First-principles data

crystal	symmetry	case	functional	volume per atom [Å³/atom]	measured
K₃Ta₂NbO₉	P4/mmm	-	SevenNet-l3i5 (machine-learned potential)	13.2	-
SnSiO4	C2	-	PET-OMat-S (machine-learned potential)	18.8	-
GeSi2	C2/m	-4.5% biaxial strain in the (001) plane	SevenNet-0 (machine-learned potential)	20.3	-
Au2AgSn	P-6m2	-	PET-OMAD-S (machine-learned potential)	21.1	-
Pb₃SO₆	Cmcm	-	rev-vdW-DF2	18.1	Pb3SO6 (P21/m): volume 16.23 Å³/atom (diffraction)
Li2CoRhO4	C2/m	-1.5% biaxial strain in the (100) plane	GGA-PBE	8.8	-
aluminum trihydride	R-3c	-0.75% biaxial strain in the (10-10) plane	GGA-PBEsol	7.9	unstrained AlH3 (Pnnm): volume 9.52 Å³/atom (293 K, diffraction)
TaNbO₅	C2/m	-	GGA-PBE	14.1	-
SiGeO₄	P1	at 2 GPa	SevenNet-l3i5 (machine-learned potential)	16.8	-
Tl2As2SnS6	P-3	-	SevenNet-0 (machine-learned potential)	27.0	volume 25.17 Å³/atom (diffraction)
Ag₂In₂SeTe₃	Amm2	-	GGA-PBEsol	31.7	-
WMoS₂Se₂	P-6m2	-	PET-OMat-S+D3(BJ) (machine-learned potential)	18.7	-